First-principles data

1. ordered Mg₀.₅Zn₀.₅Te (space group P-4m2), +2.4% equibiaxial strain in (110): GW (G0W0@PBEsol) calculated band gap 2.20 eV
2. SrTiO₃ (space group R3m): PBE+rVV10L energy relative to the P4mm structure -0.23 meV/atom
3. CsCl-type RuSi, [110] axis strained uniaxially by -2%: PET-MAD-S 1.6 (machine-learned potential) (remark: without LO-TO splitting) highest zone-center phonon 283 cm-1
4. TiSn₃S₈ (space group R-3m), [1-100] axis strained uniaxially by -1%: r2SCAN volume 22.7 Å³/atom
5. CaPbTe₂ (space group P4/mmm), +2.4% equibiaxial strain in (001): optB88-vdW hole mass (harmonic mean over directions) 0.184 m_e, energy relative to the unstrained cell 11.70 meV/atom, mean in-plane stress, positive in tension 2.123 GPa
6. Mg₂Pb₃S₄Se (space group Imm2), +3% equibiaxial strain in (001): PBEsol longest distance from Pb to its first shell of neighbours 3.144 Å, strain normal to the (001) plane -1.947 %
7. GeSi₂N₄ (space group Cc): GFN1-xTB (tight binding) calculated band gap 3.54 eV
8. V₃InN₄ (space group Pm-3m): MACE-MPA-0 (machine-learned potential) (remark: not the ground state) lowest optical phonon at the zone centre (negative if imaginary) -163.6 cm⁻¹
9. Co₃NiSi₈ (space group Pm-3m), -1.5% equibiaxial strain in (110): GFN1-xTB (tight binding) volume 13.7 Å³/atom
10. ScCdInO4 (space group R3m): LDA formation energy -2.34 eV/atom
11. Ga₃ScO₆ (space group R-3): GFN1-xTB (tight binding) volume 10.2 Å³/atom
12. ZrNbMn (space group Imma), uniaxial ε_[001] = +1.6%, ε⊥ = 0: PBE density of states within about 0.2 eV of the Fermi level 0.898 states/eV per atom, spin polarisation near the Fermi level 15.38 %, largest spin moment on one atom 0.686 μB, energy relative to the unstrained cell 2.605 meV/atom, uniaxial stress, positive in tension 3.129 GPa
13. PtS₂, isolated sheet, +2% in-plane biaxial strain: GFN1-xTB (tight binding) electron effective mass 0.82 m_e
14. ordered Cd₀.₅Zn₀.₅Te (space group P3m1): r2SCAN lowest optical phonon at the zone centre (negative if imaginary) 34.40 cm⁻¹
15. SiSn (space group Fmmm), -1.2% biaxial strain in the (010) plane: GFN1-xTB (tight binding) (remark: doubtful: it relaxed to a cell whose proportions differ from the given one's by over 8%) energy relative to the unstrained cell 2.220 meV/atom, mean in-plane stress, positive in tension -1.008 GPa
16. zinc-blende GaN: LDA volume 11.2 Å³/atom [measured: GaN (P63mc): volume 11.52 Å³/atom (diffraction)]